Computed values

[DFT-LDA] ZnGa2SiAs4 (#121): mean atomic volume = 21.5 Å³ per atom
[GGA-PBEsol] CCdTS (Cu2CdSnS4) (#42) (remark: doubtful: it relaxed to a cell whose proportions differ from the given one's by over 8%): mean atomic volume = 20.8 Å³ per atom
[SevenNet-l3i5 (machine-learned potential)] VPt3 (#221): mean atomic volume = 15.1 Å³ per atom [expt.: volume = 14.49 Å³/atom (diffraction)]
[GGA-PBEsol] Be4Hg2Zn2Te5Se3 (#8): mean atomic volume = 24.4 Å³ per atom
[MACE-MPA-0 (machine-learned potential)] MoCo8 (#139): mean atomic volume = 11.2 Å³ per atom
[r²SCAN] Ta2NbGe2 (#127): mean atomic volume = 16.6 Å³ per atom
[HSE06+D3(BJ)] In2Al2SSe3 (#6): mean atomic volume = 24.9 Å³ per atom
[r²SCAN] SnGe2 (#12): mean atomic volume = 26.7 Å³ per atom
[HSE] YWN3 (#26): mean atomic volume = 12.8 Å³ per atom
[r²SCAN] Rh3PtAl4 (#123): mean atomic volume = 13.5 Å³ per atom
[Stillinger-Weber (force field)] CdHgZn2Se4 (Cm): mean atomic volume = 25.2 Å³ per atom
[PET-OMAD-S (machine-learned potential)] CsRbGeCl3Br (#38): mean atomic volume = 32.8 Å³ per atom
[optB88-vdW] TaMoWAl (#139): mean atomic volume = 16.4 Å³ per atom
[MACE-MPA-0 (machine-learned potential)] Ta2Co5NiAl4 (#139): mean atomic volume = 12.6 Å³ per atom
[WC] La8As5S3 (R-3m): mean atomic volume = 27.3 Å³ per atom
[GGA-PBEsol] orthorhombic CsO4I (#62): mean atomic volume = 21.1 Å³ per atom [expt.: volume = 21.20 Å³/atom (diffraction)]
[r²SCAN] vanadium mononitride (VN) (#109): mean atomic volume = 8.5 Å³ per atom [expt.: VN (Fm-3m): volume = 8.79 Å³/atom (diffraction)]
[GGA-PBEsol] HfTa2MoC3 (#160): mean atomic volume = 12.1 Å³ per atom
[GGA-PBEsol] Sc2S2Te (#71): mean atomic volume = 24.1 Å³ per atom
[LAK] TiRu4Si3 (#47): mean atomic volume = 13.2 Å³ per atom
[GGA-PBEsol] Zr4InC2S (#187): mean atomic volume = 16.5 Å³ per atom
[SevenNet-0 (machine-learned potential)] Pb6Sn2Te3SSe4 (#8): mean atomic volume = 31.1 Å³ per atom
[GGA-PBEsol] ScIn2GaN4 (Cm): mean atomic volume = 11.5 Å³ per atom
[rVV10] Cs2LiAgBr4 (#99): mean atomic volume = 34.2 Å³ per atom
[PET-OMat-S (machine-learned potential)] V2PdAgS4 (#164): mean atomic volume = 16.7 Å³ per atom
[r²SCAN] CoRh4PtNi2 (#8): mean atomic volume = 13.1 Å³ per atom
[r²SCAN] La5AgIn4 (#123): mean atomic volume = 30.3 Å³ per atom
[SevenNet-l3i5 (machine-learned potential)] CsNa2Bi (#225): mean atomic volume = 35.0 Å³ per atom
[GGA-PBEsol] TiTaNi2Al2Si2 (#25): mean atomic volume = 13.6 Å³ per atom
[PET-OMAD-S (machine-learned potential)] LiAl2In3S4Se4 (#81): mean atomic volume = 24.4 Å³ per atom
[PET-MAD-S 1.6 (machine-learned potential)] Sr6Hg4SnGe3 (#5): mean atomic volume = 30.4 Å³ per atom
[GGA-PBEsol] Fe2Si7GeAs3P5 (P1): mean atomic volume = 16.6 Å³ per atom